{"compound": "tetragonal MnBe3", "space_group": "P-4m2, No. 115", "method": "DFT-r2SCAN", "calculated density [g/cm3]": 3.82, "E_compound − E_competing phases [meV per atom]": 33, "cohesion energy [eV per atom]": 3.81, "density of states at the Fermi level [per eV per atom]": 0.24}
{"compound": "cubic MgZrIrAl", "space_group": "F-43m, No. 216", "system": "(100) surface", "method": "DFT-r2SCAN", "surface formation energy [J/m^2]": 1.74}
{"compound": "monoclinic potassium cyanide", "space_group": "C2/m, No. 12", "method": "DFT-r2SCAN", "average volume per atom [Å3/atom]": 18.2}
{"compound": "LiZn2ScS4", "space_group": "P3m1", "method": "DFT-r2SCAN", "net magnetization [μB/atom]": 0.00}
{"compound": "cubic tellurium trioxide", "space_group": "Im-3, No. 204", "experiment": "TeO3 (R-3c): volume = 11.27 Å³/atom (diffraction)", "method": "DFT-r2SCAN", "average volume per atom [Å3/atom]": 12.1}
{"compound": "MnSn(PO4)2", "space_group": "P21/m", "method": "r2SCAN+U", "calculated density [g/cm3]": 4.07, "E_compound − E_competing phases [meV per atom]": 32}
{"compound": "monoclinic FeMoSi2N4F2", "space_group": "Cm, No. 8", "method": "r2SCAN+rVV10", "remark": "the magnetic order is undecided", "net magnetization [μB/atom]": 0.00}
{"compound": "orthorhombic ZrSi6", "space_group": "Cmcm, No. 63", "method": "DFT-r2SCAN", "formation enthalpy [eV per atom]": -0.13}
{"compound": "tetragonal RbU2O6", "space_group": "P4mm, No. 99", "method": "harmonic phonons (r2SCAN+U, with PBEsol+U's Born charges)", "r2SCAN+U frequency of the lowest zone-center optical mode (imaginary reported as negative) [cm⁻¹]": 68, "ω_max(Γ) (r2SCAN+U, no LO-TO splitting) [cm⁻¹]": 739, "lowest phonon frequency at cell-doubling wave vectors (r2SCAN+U, negative if imaginary) [cm⁻¹]": -192, "frequency of the most unstable phonon mode from r²SCAN+U (negative, or 0 if all modes are stable) [cm⁻¹]": -192, "highest lattice vibrational frequency from r2SCAN with a Hubbard U correction [cm⁻¹]": 825}
{"compound": "hexagonal NbBeB", "space_group": "P-6m2, No. 187", "method": "DFT-r2SCAN", "bulk modulus K [GPa]": 235}
{"compound": "SmCoSi2", "space_group": "Cmcm", "method": "DFT-r2SCAN", "calculated density [g/cm3]": 6.62, "E_compound − E_competing phases [meV per atom]": 15, "density of states at the Fermi level [per eV per atom]": 0.46}
{"compound": "Mn3Fe9O16", "space_group": "Cm", "method": "r2SCAN+U", "calculated density [g/cm3]": 4.95, "E_compound − E_competing phases [meV per atom]": 4}
{"compound": "cubic Ti4FeCo", "space_group": "F-43m, No. 216", "method": "DFT-r2SCAN", "net magnetization [μB/atom]": 0.04}
{"compound": "monoclinic B5AsN4", "space_group": "P2_1, No. 4", "method": "r2SCAN+rVV10", "average volume per atom [Å3/atom]": 9.7}
{"compound": "triclinic InMoO3", "space_group": "P-1, No. 2", "method": "DFT-r2SCAN", "calculated density [g/cm3]": 6.77, "E_compound − E_competing phases [meV per atom]": 49, "cohesion energy [eV per atom]": 5.15}
{"compound": "orthorhombic SrLa3SbSe4", "space_group": "Pnma, No. 62", "method": "DFT-r2SCAN", "formation enthalpy [eV per atom]": -2.06}
{"compound": "orthorhombic Pd5Ag2Si3", "space_group": "Pmc2_1, No. 26", "method": "DFT-r2SCAN", "formation enthalpy [eV per atom]": -0.48}
{"compound": "hexagonal BaBe2(BO3)F3", "space_group": "P6_322, No. 182", "method": "r2SCAN+rVV10", "net magnetization [μB/atom]": 0.00}
{"compound": "orthorhombic ScAl2N3", "space_group": "Pmn2_1, No. 31", "method": "DFT-r2SCAN", "computed VBM–CBM gap [eV]": 1.16}
{"compound": "monoclinic Mg2TaO4", "space_group": "Cm, No. 8", "method": "DFT-r2SCAN", "formation enthalpy [eV per atom]": -2.91}
{"compound": "Nd2TiVO6", "space_group": "C2/m", "method": "DFT-HSE06", "remark": "4f levels left out", "computed VBM–CBM gap [eV]": 1.55}
{"compound": "triclinic Bi2AlO5", "space_group": "P1, No. 1", "method": "r2SCAN+rVV10", "computed VBM–CBM gap [eV]": 1.20}
{"compound": "monoclinic Sc3Si4Bi3", "space_group": "C2/m, No. 12", "method": "r2SCAN+rVV10", "average volume per atom [Å3/atom]": 22.9}
{"compound": "Ba3Si(BF4)4F6", "space_group": "P1", "method": "DFT-r2SCAN", "formation enthalpy [eV per atom]": -3.58}